{"formula": "Al₃InN₃P", "sg": "Amm2, No. 38", "case": "in the unit cell of GaAl₃N₃P", "xc": "DFT (LDA)", "theoretical band gap [eV]": 0.0}
{"formula": "N₃Sc₂Zr", "sg": "Immm, No. 71", "xc": "LAK", "density of states within about 0.2 eV of the Fermi level [states/eV per atom]": 0.186}
{"formula": "CaMgSe₂", "sg": "R3m, No. 160", "xc": "TASK", "theoretical smallest direct gap [eV]": 4.374}
{"formula": "LiSe₂Y", "sg": "P3̄m1, No. 164", "xc": "mTASK", "mean electron effective mass [electron masses]": 0.55}
{"formula": "InSSb₂", "sg": "P1̄, No. 2", "case": "in the unit cell of InSb₂Se", "xc": "B3PW91", "theoretical smallest direct gap [eV]": 1.461}
{"formula": "AsGa₄P₃", "sg": "Amm2, No. 38", "xc": "PBE0", "theoretical smallest direct gap [eV]": 2.827}
{"formula": "magnesium aluminate (MgAl₂O₄)", "sg": "R3m, No. 160", "xc": "PET-OMAD-S (machine-learned potential)", "energy relative to the Fd-3m structure [meV/atom]": 51.25}
{"formula": "CSiSn₆", "sg": "P3m1, No. 156", "case": "(0001) plane strained biaxially by +1.5%", "xc": "DFT (LDA)", "lowest optical phonon at the zone centre (negative if imaginary) [cm⁻¹]": 30.74}
{"formula": "aluminum nitride (AlN)", "sg": "P4₂/mnm, No. 136", "xc": "DFT-HSE06", "highest zone-centre vibration of the computed cell [cm⁻¹]": 839.3}
{"formula": "HfMoZr", "sg": "P3m1, No. 156", "xc": "r2SCAN+rVV10", "volume [Å³ per atom]": 19}
{"formula": "TaMn4Ru", "sg": "F-43m", "case": "+2% biaxial strain in the (111) plane", "xc": "DFT-r2SCAN", "remark": "without LO-TO splitting", "highest zone-center phonon frequency [cm⁻¹]": 268}
{"formula": "BeZn2CdSe4", "sg": "P-42m", "xc": "DFT-PBEsol", "hole mass (harmonic mean over directions) [m_e]": 0.262, "shear modulus (Hill average) [GPa]": 27.55, "Young's modulus (Hill average) [GPa]": 72.33, "elastic constant C11 [GPa]": 89.67, "elastic constant C12 [GPa]": 53.10}
{"formula": "SSeSn₄Te₄", "sg": "P2/m, No. 10", "xc": "PET-MAD-S 1.6 (machine-learned potential)", "remark": "doubtful: it includes the strain energy of another functional's geometry", "formation energy [eV per atom]": -0.3}
{"formula": "BrCl₂HLi₄", "sg": "P2/m, No. 10", "xc": "PET-OMAD-S+D3(BJ) (machine-learned potential)", "remark": "without LO-TO splitting", "highest zone-center phonon frequency [cm⁻¹]": 668}
{"formula": "AgAuPt₂Zr₈", "sg": "I4/mmm, No. 139", "case": "(100) plane strained biaxially by -1.6%", "xc": "EAM (force field)", "lowest optical phonon at the zone centre (negative if imaginary) [cm⁻¹]": 47.09}
{"formula": "Mo₃S₂Se₄", "sg": "P3̄m1, No. 164", "xc": "rev-vdW-DF2", "density of states within about 0.2 eV of the Fermi level [states/eV per atom]": 0.438}
{"formula": "TiNbNi", "sg": "Fmmm", "xc": "DFT-HSE06", "density of states within about 0.2 eV of the Fermi level [states/eV per atom]": 0.641}
{"formula": "BaMg2N2", "sg": "P-3m1", "xc": "DFT-r2SCAN", "mean lattice thermal conductivity at 300 K [W/(m K)]": 5.625, "lattice thermal conductivity across the c axis at 300 K [W/(m K)]": 6.612, "lattice thermal conductivity along the c axis at 300 K [W/(m K)]": 3.651, "mean lattice thermal conductivity at 300 K with a single isotope of each element [W/(m K)]": 5.690}
{"formula": "Pt2CuZn", "sg": "Pmm2", "xc": "HSE12", "theoretical band gap [eV]": 0.0}
{"formula": "bct silicon", "sg": "I4/mmm, No. 139", "xc": "DFT-PBEsol", "volume [Å³ per atom]": 21, "lab value": "Si (Fd-3m): volume 20.02 Å³/atom (diffraction)"}
{"formula": "TiPdNiGa", "sg": "F-43m", "xc": "DFT-HSE06", "remark": "without LO-TO splitting", "highest zone-center phonon frequency [cm⁻¹]": 230}
{"formula": "La2YAlN", "sg": "P4/mmm", "xc": "DFT-r2SCAN", "transverse speed of sound in a polycrystal [km/s]": 3.048, "elastic Debye temperature [K]": 343.8}
{"formula": "CsI₂K₂ORb", "sg": "I4mm, No. 107", "xc": "DFT-r2SCAN", "formation energy [eV per atom]": -1.6}
{"formula": "HfTiAsP", "sg": "P63mc", "xc": "PET-OMat-S (machine-learned potential)", "lowest optical phonon at the zone centre (negative if imaginary) [cm⁻¹]": 83.13}